Computed values

We ran HSE on the (110) surface plane of intermetallic Co5Pt4 [No. 139] (11.1 Å thick) and found that its largest single-site spin moment (m_max) is 2.369 μ_B.
We ran mBEEF on As2FeLiO7 [No. 5] and found that its largest single-site spin moment (m_max) is 4.172 μ_B. In experiments on it, the ordered moment is 4.28 μB (for Fe, incommensurate spiral structure, neutron powder diffraction).
We ran GGA-PBEsol on BaCrS2 [P4/nmm] and found that its largest single-site spin moment (m_max) is 3.039 μ_B.
When the (010) surface of M-type GdTaO4 [C2/c] (11.0 Å film) is calculated with HSE12, the largest single-site spin moment (m_max) is 6.942 μ_B.
When the (100) surface of Cs2NiBr5 [I4mm] (7.5 Å film) is calculated with vdW-DF-C09, the largest single-site spin moment (m_max) is 0.657 μ_B.
We ran GGA-PBEsol on the point defect Cr_Al in nickel aluminum oxide (NiAl2O4) [No. 141] (substituted fraction x = 1/8) (remark: doubtful) and found that its largest single-site spin moment (m_max) is 2.485 μ_B.
We ran r2SCAN+rVV10 on BrCl2MnRb [No. 140] and found that its largest single-site spin moment (m_max) is 4.492 μ_B.
When the (010) surface plane of molybdenum indium oxide (MoInO4) [No. 65] (10.2 Å thick) is calculated with r²SCAN, the largest single-site spin moment (m_max) is 0.676 μ_B.
We ran rVV10 on an ultrathin sheet of GeI6Mn2 [No. 162] (number of layers: 2) (remark: not the ground state) and found that its largest single-site spin moment (m_max) is 4.518 μ_B.
When the (100) surface plane of gadolinium telluride (Gd2Te3) [No. 62] (11.9 Å thick) is calculated with HISS, the largest single-site spin moment (m_max) is 7.083 μ_B.
When the (100) surface plane of vanadium silver oxide (V2AgO6) [No. 2] (10.4 Å thick) is calculated with PBEsol+U, the largest single-site spin moment (m_max) is 0.396 μ_B.
We ran r²SCAN on magnesium iridium oxide (Mg3IrO6) [No. 148] (remark: not the ground state) and found that its largest single-site spin moment (m_max) is 1.408 μ_B.
We ran BEEF-vdW on CaMnCl6 [C2] and found that its largest single-site spin moment (m_max) is 2.899 μ_B.
When Ga substituting for Sn in SnH2F2 [P21] (1 in 6) is calculated with rVV10 (remark: doubtful: differences from other cells or methods may come from unequal k-meshes, smearings or other settings), the largest single-site spin moment (m_max) is 0.198 μ_B.
We ran r²SCAN on the neutral point defect Va_V in MgO5SiV [No. 9] (32-atom supercell) (remark: doubtful) and found that its largest single-site spin moment (m_max) is 0.549 μ_B.
When the (100) surface plane of hafnium zirconium chromium nitride (HfZr2Cr2N5) [No. 12] (10.4 Å thick) is calculated with GGA-PBEsol (remark: doubtful: the result may have an error that comes from the set-up or the analysis), the largest single-site spin moment (m_max) is 2.225 μ_B.
When calcium iridium oxide (Ca4IrO6) [No. 167] is calculated with TM, the largest single-site spin moment (m_max) is 0.594 μ_B. Experiment gives it an ordered moment of 0.42 μB (for Ir, taking the moments' arrangement from a calculation, at 4 K, by neutron diffraction, on a powder).
When Li12Nb4O13P [No. 1] is calculated with r2SCAN+rVV10 (remark: doubtful), the largest single-site spin moment (m_max) is 0.154 μ_B.
When the neutral point defect v_F in lutetium fluoride (LuF3) [No. 221] (32-atom supercell) is calculated with DD-r2SCANH (remark: doubtful: the result may have an error that comes from the set-up or the analysis), the largest single-site spin moment (m_max) is 0.046 μ_B.
We ran r2SCAN+rVV10 on the point defect Fe_In (3-fold site) in indium selenide (In3Se4) [No. 166] (substituted fraction x = 1/12) and found that its largest single-site spin moment (m_max) is 3.534 μ_B.
We ran r2SCAN+rVV10 on Cr2Cu2S6Sb [No. 12] and found that its largest single-site spin moment (m_max) is 2.744 μ_B.
When the (010) surface plane of C2N2Ti5V3 [No. 8] (10.2 Å thick) is calculated with LDA (remark: doubtful: differences from other cells or methods may come from unequal k-meshes, smearings or other settings), the largest single-site spin moment (m_max) is 1.482 μ_B.
When a (010) surface slab of calcium manganese oxide (Ca2MnO4) (with a thickness of about 14 Å, orientation given in the ordered crystal's own axes) is calculated with GGA-PBEsol, the largest single-site spin moment (m_max) is 2.566 μ_B.
We ran GGA-PBEsol on the point defect C_O (6-fold site) in barium strontium tantalum oxide (Ba3SrTa2O9) [No. 164] (3.7% C substitution) (remark: doubtful: differences from other cells or methods may come from unequal k-meshes, smearings or other settings) and found that its largest single-site spin moment (m_max) is 1.110 μ_B.